We ran HSE06 on trigonal InAl5B2N8 in No. 156 and found that its mean atomic volume is 10 Å³ per atom.

When rhombohedral Nb2AgCo3 in No. 166 is calculated with PBEsol, the mean atomic volume is 13 Å³ per atom.

We ran SevenNet-0 (machine-learned potential) on rhombohedral Mg3HgS2Se2 in No. 160 and found that its mean atomic volume is 26 Å³ per atom.

When NiSi2 in Fm-3m (+1.5% biaxial strain in the (001) plane) is calculated with WC, the mean atomic volume is 13 Å³ per atom. Experimentally, unstrained NiSi2 (Fm-3m) has a volume of 13.17 Å³/atom (diffraction).

When Ti8Co4SnSb3 in Cm is calculated with PBEsol, the mean atomic volume is 17 Å³ per atom.

We ran PET-OMat-S+D3(BJ) (machine-learned potential) on monoclinic C14H8S6 in No. 14 (under 1 GPa) and found that its mean atomic volume is 12 Å³ per atom. In experiments on C14H8S6 (P21/c) at ambient pressure, the volume is 13.42 Å³/atom (298 K, diffraction).

We ran rVV10 on monoclinic Ta4MoSe10 in No. 8 and found that its mean atomic volume is 23 Å³ per atom.

We ran PBEsol on orthorhombic PbMgSn3Se2Te3 in No. 38 (-0.5% isotropic strain within the (001) plane) and found that its mean atomic volume is 28 Å³ per atom.

When 4H-Ge in P63/mmc is calculated with r2SCAN, the mean atomic volume is 23 Å³ per atom. In the lab, Ge (Fd-3m) shows a volume of 22.64 Å³/atom (298 K, diffraction).

When orthorhombic Ir3Co5 in No. 25 is calculated with PBEsol, the mean atomic volume is 12 Å³ per atom.

When YRu4Si6 in I-42m is calculated with MS0, the mean atomic volume is 16 Å³ per atom.

We ran PBEsol on rhombohedral In4BAs3Sb2 in No. 160 (+1.5% isotropic strain within the (11-20) plane) and found that its mean atomic volume is 28 Å³ per atom.